Calculated properties

BrClHNa in Cm, biaxial ε$_∥$ = +0.75%, (100) plane by r2SCAN meta-GGA → static relative permittivity 6.9
CIn$_2$O in I$\bar{4}$2d by vdW-DF-cx → average volume per atom 16.7 Å³/atom
N$_2$O$_2$Pt in R$\bar{3}$m by r²SCAN+D3(BJ) → theoretical E$_g$ 1.92 eV
Sr2OIBr in Ima2, +1.5% biaxial strain in the (100) plane, other dimensions held by r2SCAN meta-GGA → theoretical E$_g$ 3.99 eV
1T-HfSe$_2$ in P$\bar{3}$m1 by r²SCAN0 → theoretical E$_g$ 2.07 eV; vs lab value: band gap = 1.22 eV (CdI2-type layered hexagonal, single crystal, 300 K, optical absorption)
Mo$_3$Nb$_2$ in I4/mmm by SevenNet-0 (machine-learned potential) → average volume per atom 16.8 Å³/atom
In$_2$LaSc$_4$Te$_4$Y in I4mm by AM05 → E$_f$ -0.68 eV/atom
HgTe in F$\bar{4}$3m, biaxial ε$_∥$ = -4.5%, (001) plane by DFT (PBEsol) (remark: without LO-TO splitting) → highest phonon wavenumber at q = 0 (without LO–TO splitting) 126 1/cm; vs lab value: HgTe (zinc blende, F-43m): highest zone-centre phonon = 116 cm⁻¹ (film, 1.5 K, resonant Raman scattering)